Calculations on MoTiN (I4₁md) (on the lattice of TiMoC) with GGA-PBEsol yield a mean distance to the nearest neighbour of 2.033 Å and a mean distance from the N site to its 6 nearest neighbours of 2.086 Å. Calculations on SnCuNi (I4mm) (on the lattice of NiCuAl) with GGA-PBEsol yield a mean distance to the nearest neighbour of 2.428 Å and a mean distance from the Sn site to its 14 nearest neighbours of 2.658 Å. Calculations on LiZnN (F-43m) (at 10 GPa) with GGA-PBEsol yield a volume of 8.9 Å³ per atom. In experiments on LiZnN (F-43m) at ambient pressure, the volume is 9.67 Å³/atom (diffraction). With r²SCAN, we obtain for Mo2AsP (P-6m2) a density of states within about 0.2 eV of the Fermi level of 0.418 states/eV per atom, a mean Fermi velocity of 5.786 10⁵ m/s, a shear modulus (Hill average) of 129.9 GPa, a Young's modulus (Hill average) of 323.6 GPa, an elastic constant C11 of 325.5 GPa and an elastic constant C12 of 116.3 GPa. Calculations on LaPd2 (P6/mmm) with r²SCAN yield a formation energy of -0.78 eV per atom. Calculations on wurtzite ZnSe (P63mc) with HSE06@PBE yield a theoretical band gap of 2.43 eV. In the lab, it shows a band gap of 2.8 eV (wurtzite, 0 K, direct). With WC, we obtain for face-centered cubic iridium (at 4 GPa) a density of states within about 0.2 eV of the Fermi level of 0.897 states/eV per atom and a mean Fermi velocity of 8.010 10⁵ m/s. Calculations on cristobalite-type boron phosphate (at 3 GPa) with GGA-PBEsol yield a change in volume of -5.168 %. Calculations on epsilon-titanium hydride (I4/mmm) (at 12 GPa) with LDA yield an elastic constant C13 of 171.1 GPa, an elastic constant C33 of 227.5 GPa, an elastic constant C44 of 35.03 GPa, a Poisson's ratio (Hill average) of 0.409, a longitudinal speed of sound in a polycrystal of 7.704 km/s and a transverse speed of sound in a polycrystal of 3.027 km/s. With GGA-PBEsol, we obtain for rock-salt AgCl (Fm-3m) a bulk modulus of 57 GPa. In experiments on it, the bulk modulus is 44 GPa (adiabatic). Calculations on LiNaBr₂ (P4/mmm) with GGA-PBE yield a theoretical band gap of 4.36 eV. With PET-MAD-S 1.6 (machine-learned potential), we obtain for BeZnSeTe (P3m1) a bulk modulus of 57 GPa. With GGA-PBEsol, we obtain for rocksalt calcium oxide (+3.6% biaxial strain in the (001) plane, other dimensions held) a mean electron effective mass of 0.57 electron masses. Experimentally, unstrained CaO (phase not stated) has an electron mass of 0.5 m_e (700 K, Hall mobility). Calculations on lithium niobite (P6₃/mmc) (-1.5% biaxial strain in the (0001) plane) with WC yield a theoretical smallest direct gap of 1.782 eV. Calculations on WTa₂N₃ (P6̄2m) with GGA-PBEsol yield a resistivity times mean free path, ρλ (in the basal plane) of 14.79 10⁻¹⁶ Ω m², a resistivity times mean free path, ρλ (along c) of 8.213 10⁻¹⁶ Ω m², a Poisson's ratio (Hill average) of 0.313, a longitudinal speed of sound in a polycrystal of 6.008 km/s, a transverse speed of sound in a polycrystal of 3.136 km/s and an elastic Debye temperature of 468.9 K. With r²SCAN, we obtain for AlCuIr₂ (P3m1) a lowest optical phonon at the zone centre (negative if imaginary) of 87.50 cm⁻¹. With revPBE, we obtain for AuLa (Cmcm) a density of states within about 0.2 eV of the Fermi level of 0.713 states/eV per atom and a mean Fermi velocity of 4.296 10⁵ m/s. Calculations on AlGa₂InAs₄ (P4̄m2) with GGA-PBEsol yield a bulk modulus of 66 GPa. Calculations on ZB indium phosphide (+1% biaxial strain in the (111) plane) with Vashishta (force field) yield an energy relative to the unstrained cell of 2.038 meV/atom and a mean in-plane stress, positive in tension of 1.275 GPa. With rSCAN, we obtain for K₃RbF₄ (Pm3̄m) an energy of mixing from KF and RbF in the Fm-3m structure of 12.76 meV/atom. Calculations on hcp scandium (P6₃/mmc) (at 3 GPa) with GGA-PBEsol yield a density of states within about 0.2 eV of the Fermi level of 1.855 states/eV per atom, a mean Fermi velocity of 2.451 10⁵ m/s, a Drude plasma energy (mean over directions) of 4.144 eV, a Drude plasma energy (in the basal plane) of 3.367 eV, a Drude plasma energy (along c) of 5.369 eV and a resistivity times mean free path, ρλ (mean over directions) of 8.306 10⁻¹⁶ Ω m². Calculations on CdMg₂ (Fm3̄m) with GGA-PBEsol yield a volume of 24.7 Å³ per atom. With PW91, we obtain for hcp yttrium (at 4 GPa) a density of states within about 0.2 eV of the Fermi level of 1.853 states/eV per atom and a mean Fermi velocity of 2.642 10⁵ m/s. With GGA-PBEsol, we obtain for Sn₅Si₃ (P4̄3m) a formation energy of 0.13 eV per atom. Calculations on BiLa₂ (I4/mmm) with PET-OMAD-S (machine-learned potential) yield a shear modulus (Hill average) of 9.98 GPa, a Young's modulus (Hill average) of 27.90 GPa, an elastic constant C11 of 80.14 GPa, an elastic constant C12 of 23.27 GPa, an elastic constant C13 of 30.43 GPa and an elastic constant C33 of 84.35 GPa. Calculations on antifluorite magnesium stannide (Fm3̄m) (at 1 GPa) with revPBE yield a lowest optical phonon at the zone centre (negative if imaginary) of 191.0 cm⁻¹. Calculations on strontium sulfide (Fm3̄m) (on the lattice of CaS) with GW (G0W0 from PBE) yield a theoretical band gap of 3.27 eV. Experiment gives unstrained SrS (face-centred cubic, Fm-3m) a band gap of 4.3 eV. Calculations on L12 AuAg₃ with PET-OMAD-S (machine-learned potential) yield a bulk modulus of 123 GPa. With GW (G0W0 from PBE), we obtain for zincblende beryllium selenide a theoretical band gap of 3.81 eV. When BeSe (F-43m) is measured, the band gap is 4.3 eV (adamantine, 300 K). Calculations on tetragonal lithium indium oxide (+1% biaxial strain in the (001) plane) with GGA-PBEsol yield a lowest optical phonon at the zone centre (negative if imaginary) of 137.4 cm⁻¹. With GGA-PBEsol, we obtain for Al₂GaP₃ (Imm2) a volume of 20.4 Å³ per atom. Calculations on 1T-tin disulfide with PBE0@PBE yield a theoretical smallest direct gap of 3.253 eV. As measured, it has a smallest direct gap of 2.88 eV (CdI2 type, single crystal, forbidden direct transitions, optical absorption).